B1 scandium monoantimonide by DFT-PBE => Debye temperature (elastic) 289.4 K
rhombohedral ZrTiC (No. 160) by DFT (LDA) => DOS within ~0.2 eV of EF 0.501 states/eV per atom, ⟨vF⟩ 3.397 10⁵ m/s
cubic TiVRu2 (No. 225) by DFT-PBEsol => bulk modulus B 254 GPa
cubic trilithium antimonide (No. 225), [111] axis strained uniaxially by +0.5% by DFT-PBEsol => V/N 17.3 A^3/atom [expt.: unstrained Li3Sb (Fm-3m): volume = 17.64 Å³/atom (diffraction)]
MoTaW2 (P4mm) by optB88-vdW => V/N 16.5 A^3/atom
Ti2CSn MAX phase, [0001] axis strained uniaxially by -2% by PET-OMat-S (machine-learned potential) => strain energy 5.294 meV atom⁻¹, uniaxial stress (tension positive) -5.464 GPa
trigonal SrCd2As2 (No. 164) by PET-OMAD-S (machine-learned potential) => V/N 25.0 A^3/atom
wurtzite InN (P63mc), -1.2% biaxial strain in the (0001) plane by PET-OMat-S (machine-learned potential) => V/N 15.8 A^3/atom [expt.: unstrained InN (P63mc): volume = 15.39 Å³/atom (diffraction)]
trigonal BeCdSSe (No. 156), -1.2% (0001) biaxial strain by DFT-PBEsol => calculated direct gap Eg,dir 0.860 eV
trigonal Al6P5N (No. 157) by optB88-vdW (remark: doubtful: it includes the strain energy of another functional's geometry) => mixing energy relative to AlN and AlP in the P63mc structure 83.23 meV atom⁻¹
tetragonal TaMo2 (No. 139), at the lattice parameters of TaNi2 by WC => calculated energy band gap 0.00 eV
rutile tin(IV) oxide, -4.5% (001) biaxial strain by PET-OMAD-S (machine-learned potential) => V/N 11.5 A^3/atom [expt.: unstrained SnO2 (P42/mnm): volume = 11.91 Å³/atom (diffraction)]
hexagonal ScAuO2 (No. 194) by DFT-HSE06 => calculated direct gap Eg,dir 2.989 eV
tetragonal GaAl2PAs2 (No. 119) by PET-OMAD-S (machine-learned potential) => bulk modulus B 71 GPa
trigonal AuAg2In (No. 156) by RPBE => ΔHf 0.00 eV per atom
AgAuSn (R3m) by DFT-PBE => calculated energy band gap 0.00 eV
hexagonal Li2CuP (No. 194) by rSCAN => DOS within ~0.2 eV of EF 0.083 states/eV per atom
TaIrCo2 (P4/mmm) by DFT-PBEsol => ΔHf -0.42 eV per atom
zinc blende ZnO by DFT-PBE => conduction-band effective mass 0.12 m₀ [expt.: ZnO (hexagonal (C6v), P63mc): electron mass = 0.28 m_e (single crystal)]
TiTaAg2 (P-6m2) by r2SCAN+SOC (remark: doubtful: the average over energy may be far from the value at the Fermi level itself, and can even change the other way) => DOS within ~0.2 eV of EF 0.953 states/eV per atom
trigonal BeZnS2 (No. 156) by DFT-HSE06 => calculated energy band gap 4.19 eV
ScS (P63/mmc) by DFT-r2SCAN => DOS within ~0.2 eV of EF 0.548 states/eV per atom, ⟨vF⟩ 3.888 10⁵ m/s, Hill-averaged shear modulus GH 67.46 GPa, Hill Young's modulus EH 166.5 GPa, elastic modulus C11 168.4 GPa, elastic modulus C12 47.86 GPa
rock salt zirconium(IV) carbide, +3% strain along the [110] axis, no transverse cell relaxation by DFT-PBEsol => calculated energy band gap 0.00 eV
tetragonal In3P2As (No. 119) by DFT-PBEsol => ΔHf -0.19 eV per atom